Simulation summary

Calculations on C₄Ta₃Ti₃ (space group #156) with LDA (remark: doubtful: it includes the strain energy of another functional's geometry) yield an E_f of -0.62 eV/atom.
Calculations on a sheet of NiCl2 (+1.2% biaxial strain in its plane) with r2SCAN yield a largest local spin magnetic moment μ_spin of 1.602 Bohr magnetons, a strain energy of 2.254 meV/atom and an average in-plane stress (tensile positive) of 0.845 N/m.
Calculations on Co₃Fe₃Pt₂ (space group #47) with WC yield a DOS near EF (about ±0.2 eV) of 1.061 states/eV per atom, an electron spin polarization in an energy window around EF of -42.80 % and a largest local spin magnetic moment μ_spin of 2.705 Bohr magnetons.
With HSE06, we obtain for cubic NaO₃Ta (-1.5% uniaxial strain along [001]) a theoretical band gap of 3.60 eV. In the lab, unstrained NaO3Ta (perovskite, Pnma) shows a band gap of 4.0 eV (powder, diffuse reflectance).
Calculations on CoPtNi (space group I4mm) with PBEsol yield a net magnetic moment μ of 0.97 μ_B/atom.
With PBEsol, we obtain for cubic perovskite BaO₃Ti a V/N of 12.5 A^3/atom. In experiments on BaO3Ti (Pm-3m), the volume is 13.61 Å³/atom (diffraction).
Calculations on Al₂AsInSb₂ (space group #156) with PET-OMat-S (machine-learned potential) (remark: without LO-TO splitting) yield a highest-frequency Γ mode without LO–TO splitting of 339 cm^-1.
Calculations on C₂SiTi (space group #156) with PBEsol yield a V/N of 11.6 A^3/atom.
With SCAN, we obtain for IrNi₂PdSi₄ (space group #6) (+2% biaxial strain in the (010) plane, other dimensions held) a theoretical band gap of 0.00 eV.
With PBEsol, we obtain for F₅IPb₃ (space group #36) (+1.2% shear strain between [010] and [100]) a theoretical band gap of 3.10 eV.
Calculations on LuPtGa2 (space group P4/mmm) with PET-OMat-S (machine-learned potential) yield a K0 of 100 GPa.
With PBE, we obtain for AgTl (space group #123) (on the lattice of AgCd) a DOS near EF (about ±0.2 eV) of 0.315 states/eV per atom.
Calculations on wurtzite FH₄N (+1% biaxial strain in the (0001) plane, other dimensions held) with LDA yield an electron effective mass of 0.62 m_e.
Calculations on AlAsClCu (space group #160) (-1.2% biaxial strain in the (0001) plane) with PBEsol+U yield a hole eff. mass (directional harmonic avg.) of 0.296 m_e, a strain energy of 2.482 meV/atom and a mean in-plane stress (negative in compression) of -1.502 GPa.
Calculations on Cd2HgTe3 (space group C222) (+3% biaxial strain in the (001) plane) with PBE yield a V/N of 37.1 A^3/atom.
Calculations on Al₄B₂N₃Sb₃ (space group #156) (on the lattice of Al4B2N3As3) with revTPSS yield a DOS near EF (about ±0.4 eV) of 0.264 states/eV per atom.
With HSE03, we obtain for h-NSc a theoretical min. direct gap of 2.096 eV. Measurements on NSc (rock-salt, Fm-3m) find a smallest direct gap of 2.1 eV.
Calculations on AsCdClSi (space group #156) with SevenNet-l3i5 (machine-learned potential) (remark: doubtful: it includes the strain energy of another functional's geometry) yield an E_f of 0.02 eV/atom.
With r2SCAN, we obtain for cubic N₄Si₃ (+0.75% biaxial strain in the (001) plane) a ρ of 3.995 g/cm3, an average nearest-neighbour interatomic distance of 1.806 Å, a minimum distance from Si to its nearest neighbors of 1.780 Å, a first-shell Si bond distance (max.) of 1.888 Å and a relative change in the (001) interplanar spacing of -0.528 %. In the lab, unstrained N4Si3 (γ (cubic spinel), Fd-3m) shows a density of 4.012 g/cm³ (polycrystal).
With PBEsol, we obtain for AuBiSe₂ (space group #156) (at 4 GPa) a volume strain εV of -10.89 %.
With PBE, we obtain for N₃NbTi₂ (space group #164) (-1.2% biaxial strain in the (0001) plane) (remark: doubtful) a strain energy of 3.680 meV/atom.
Calculations on Mo₂SSe₃ (space group #156) (-1% biaxial strain in the (0001) plane) with PBE+D3(BJ) yield a V/N of 18.8 A^3/atom.
Calculations on a sheet of MgO with PET-OMAD-S (machine-learned potential) yield an ω_max(Γ) of the simulation cell of 641.3 cm^-1.
With rSCAN, we obtain for AlBi₂FeSe₆ (space group #146) a largest local spin magnetic moment μ_spin of 3.667 Bohr magnetons.